## Mo2SeTe3 (P3m1), biaxial ε_∥ = -1%, (0001) plane
rev-vdW-DF2 results
lattice constant a: 3.444 Å
lattice constant c: 13.97 Å
density: 7.566 g/cm³
mean distance to the nearest neighbour: 2.662 Å
shortest distance from Te to its first shell of neighbours: 2.712 Å
longest distance from Te to its first shell of neighbours: 2.724 Å

## Bi2SeTe2 (R3m)
PBE+D3(BJ) results
bulk modulus: 40 GPa
experimental value: Bi2SeTe2 (alloy, R-3m): bulk modulus = 38.3 GPa (synchrotron powder diffraction)

## Ag6InSn (P4/mmm)
PBE results
lattice constant a: 4.290 Å
lattice constant c: 8.357 Å
density: 9.508 g/cm³
mean distance to the nearest neighbour: 2.990 Å
shortest distance from In to its first shell of neighbours: 2.985 Å
longest distance from In to its first shell of neighbours: 3.034 Å

## SnS2 (tin disulfide) (I4/m)
PBEsol results
calculated band gap: 0.3 eV
experimental value: SnS2 (P-3m1): band gap = 2.22 eV (single crystal, n-type, grown by chlorine vapor transport)

## MgLaLuO4 (I4mm), at a pressure of 6 GPa
MS2 results
remark: doubtful
hole mass (harmonic mean over directions): 2.540 m_e

## Cu (copper)
optB86b-vdW results
elastic constant C44: 82.82 GPa
experimental value: C44 = 75.3 GPa

## GaSe (P-6m2)
LDA results
mean electron effective mass: 0.08 electron masses
experimental value: GaSe (hexagonal, P63/mmc): electron mass = 1.6 m_e (along c)

## CdZn2S3 (R3), +2% biaxial strain in the (0001) plane
PBE results
calculated band gap: 1.5 eV